r2SCAN run on rhombohedral Ga3AlAsP3 (space group R3m, no. 160), neutral Ga vacancy, 32-site supercell (remark: doubtful: the moment doesn't fit the electron count, so bands are partly filled on this k-mesh) finished: theoretical widest gap near the Fermi level = 1.172 eV, theoretical gap between filled and empty levels = 0.000 eV
r2SCAN+rVV10 run on cinnabar CdTe (space group P3121), Mn substituting for Cd, 8.33% Mn finished: theoretical widest gap near the Fermi level = 0.654 eV, theoretical gap between filled and empty levels = 0.654 eV; vs experiment: undoped CdTe (F-43m): band gap 1.5 eV (bulk)
PBE run on orthorhombic tantalum pentoxide (space group Cmmm, no. 65), neutral O self-interstitial, 28-site supercell finished: theoretical widest gap near the Fermi level = 2.188 eV, theoretical gap between filled and empty levels = 2.188 eV; vs experiment: undoped Ta2O5 (Amm2): band gap 4.0 eV (powder, diffuse reflectance)
r2SCAN run on monoclinic VTi2HfO8 (space group P2/m, no. 10), neutral O self-interstitial, 24-site supercell finished: theoretical widest gap near the Fermi level = 0.784 eV, theoretical gap between filled and empty levels = 0.312 eV
PBE+D3(BJ) run on trigonal AlGa2As3 (space group P3m1, no. 156), Se on the As site (next to 3 Al and 1 Ga), sublattice concentration 1/12 finished: theoretical widest gap near the Fermi level = 0.651 eV, theoretical gap between filled and empty levels = 0.000 eV
PBEsol run on tetragonal LiBSiO4 (space group I-4, no. 82), Zn on the B site, sublattice concentration 1/5 finished: theoretical widest gap near the Fermi level = 5.468 eV, theoretical gap between filled and empty levels = 0.000 eV
r2SCAN+D4 run on monoclinic AlGaIn2N4 (space group Pm, no. 6), neutral In-on-Ga antisite defect, 32-site supercell finished: theoretical widest gap near the Fermi level = 1.117 eV, theoretical gap between filled and empty levels = 1.117 eV
PBE+D2 run on monoclinic Zn3Cd2S4Se (space group Cm, no. 8), neutral Cd vacancy (site 2 of 2), 30-site supercell (remark: doubtful: the moment doesn't fit the electron count, so bands are partly filled on this k-mesh) finished: theoretical widest gap near the Fermi level = 1.185 eV, theoretical gap between filled and empty levels = 0.000 eV
HSE06 run on SnGeO4 (space group Pnc2), neutral O vacancy (next to 2 Ge and 1 Sn), 24-atom cell finished: theoretical widest gap near the Fermi level = 2.229 eV, theoretical gap between filled and empty levels = 2.229 eV
MS2 run on defect chalcopyrite zinc thiogallate, Si on the Ga site (site 1 of 2), sublattice concentration 1/10 finished: theoretical widest gap near the Fermi level = 2.777 eV, theoretical gap between filled and empty levels = 0.000 eV
HSE06 run on SiGe (space group P3m1) finished: theoretical widest gap near the Fermi level = 0.880 eV, theoretical gap between filled and empty levels = 0.880 eV; vs experiment: Si0.5Ge0.5 (alloy, amorphous): optical gap 1.43 eV (film, hydrogenated a-Si,Ge:H, about 50 at.% Ge, magnetron sputtered, Tauc plot)
MS2 run on monoclinic GeSi5 (space group C2/m, no. 12), As on the Si site (site 4 of 5), with 10% arsenic finished: theoretical widest gap near the Fermi level = 0.595 eV, theoretical gap between filled and empty levels = 0.000 eV